Calculated properties

orthorhombic Co3Cu3Sn2 [Pmmm] by PET-OMat-S (machine-learned potential) => volume 13.5 Å³ per atom
cubic CdNbF6 [Fm-3m] by WC (remark: doubtful: the average over energy may be far from the value at the Fermi level itself, and can even change the other way) => density of states within about 0.2 eV of the Fermi level 1.956 states/eV per atom
cubic VCo2Sn [Fm-3m] by PET-OMat-S (machine-learned potential) => shear modulus (Hill average) 59.50 GPa, Young's modulus (Hill average) 159.9 GPa, elastic constant C11 213.3 GPa, elastic constant C12 149.7 GPa, elastic constant C44 90.36 GPa, Poisson's ratio (Hill average) 0.344
triclinic NbI5 [P-1], under an applied pressure of 8 GPa by r2SCAN+D3(BJ) => volume 30.1 Å³ per atom [experiment: NbI5 (P-1) at ambient pressure: volume = 37.95 Å³/atom (diffraction)]